Calculated properties

Formula	Space group	Case	Theory	Remark	Result	experimental value
Hf2 Pd2 Zn1	P4/mbm, #127	-	PBE	-	net moment 0.00 μB per atom	-
Ga1 Mn3 N1	Pm-3m, #221	spin-paired calculation	r2SCAN	-	volume 10.3 Å³ per atom	Ga1 Mn3 N1 (Pm-3m): volume = 11.85 Å³/atom (diffraction)
Ag1 F4 Li2	I4/mmm, #139	-	r2SCAN	-	volume 17.1 Å³ per atom	-
Ba2 O6 Pb1 W1	P21/c, #14	-	r2SCAN	-	net moment 0.00 μB per atom	-
Bi1 Eu1 Pd1	Pnma, #62	-	r2SCAN	-	net moment 0.00 μB per atom	-
perovskite YTiO3	Pnma	-	r²SCAN+rVV10	-	volume 11.4 Å³ per atom	volume = 11.47 Å³/atom (127 K, diffraction)
Mg2 O3 V1	C2/m, #12	-	r2SCAN	-	density 4.30 g/cm³; energy above competing phases 19 meV/atom	-
Li1 Mn1 O5 V1	P-6, #174	-	r²SCAN+U	-	density 3.17 g/cm³	-
Ca2 Cl1 Fe1 Sr1 Te4	I4/mcm, #140	-	PBE	-	volume 30.0 Å³ per atom	-
Li3SbO4	Cmmm	-	r2SCAN	-	bulk modulus 98 GPa	-
O3-type NaFeO2	-	-	r2SCAN	-	density 4.37 g/cm³; energy above competing phases 53 meV/atom; cohesive energy 4.60 eV/atom	NaFeO2 (phase not stated): density = 4.05 g/cm³
Cr1 Hg1 O6 Pb2	P-1, #2	-	PBE	-	density 6.78 g/cm³; energy above competing phases -13 meV/atom; cohesive energy 4.24 eV/atom	-
LiBeAs	P4/nmm	-	r²SCAN+rVV10	-	volume 14.3 Å³ per atom	volume = 14.57 Å³/atom (diffraction)
F39 K35 Pt1	P4/m, #83	-	HSE06	-	computed band gap 4.80 eV	-
Pd4Pt3Cu4	C2/m	-	LDA	-	volume 13.3 Å³ per atom	-
Fe2 S3 Se1	Pc, #7	-	r²SCAN+rVV10	-	energy of formation -0.49 eV per atom	-
Ag1 Hf1 Rb1 Te3	Cmcm, #63	-	PBE	-	energy of formation -0.73 eV per atom	-
Cu1 Hf1 P2 Zr1	P-3m1, #164	-	r2SCAN	-	shear modulus 72 GPa; Young's modulus 188 GPa	-
Bi2 Ga1 Mn1 O6	P1, #1	-	r²SCAN+U+rVV10	-	volume 12.2 Å³ per atom	-
Mn1 Mo2 O7	R-3m, #166	-	r²SCAN+U	-	energy of formation -1.96 eV per atom	-
SrNdNiO4	I4mm	-	PBE	4f moments left out	net moment 0.00 μB per atom	-
B6 Co1 Ta2 Zr1	Amm2, #38	-	r2SCAN	-	shear modulus 190 GPa; Young's modulus 462 GPa	-
KCoO2	I-42d	transition: Néel	r²SCAN+rVV10 fit to orders, Monte Carlo	-	Néel temperature by the fit to orders 831 K	-
B2 Co1 W2	Immm, #71	spin-paired calculation	r2SCAN	-	shear modulus 228 GPa; Young's modulus 564 GPa	-
Cl7 Cr1 O1 Ti1	Fmm2, #42	-	PBE	-	density 1.44 g/cm³; energy above competing phases 2 meV/atom; cohesive energy 3.65 eV/atom	-
Na2CrF4	P21/c	-	a learned potential, quasi-harmonic to first order, on a structure that the potential relaxed and DFT didn't	-	mean linear thermal expansion at 300 K by a learned potential 30.4 10⁻⁶/K; mean Grüneisen parameter at 300 K by a learned potential 1.53; thermal pressure coefficient at 300 K by a learned potential 4.42 MPa/K	-
Hf1 Si1 V1	I4/mmm, #139	-	r2SCAN	-	energy of formation -0.76 eV per atom	-
Br1 F5 Fe2	Amm2, #38	-	r²SCAN+U	-	volume 16.5 Å³ per atom	-
Ir1 Sb1 Te1	Pca21, #29	-	HSE06	-	computed least direct gap 1.38 eV	-
KCdBi	P4/nmm	-	PBE	-	volume 35.2 Å³ per atom	-
Ca1 La1 O6 Tc1 V1	Pc, #7	-	r²SCAN+U	-	energy of formation -2.89 eV per atom	-
Cd2 Li1 Mg3 Tb1	F222, #22	-	a learned potential, which relaxed it where DFT didn't	-	volume, as a learned potential alone relaxes it 22.11 Å³ per atom; formation energy, as a learned potential alone relaxes it -0.117 eV per atom; energy above rivals, as a learned potential alone relaxes it 74 meV per atom	-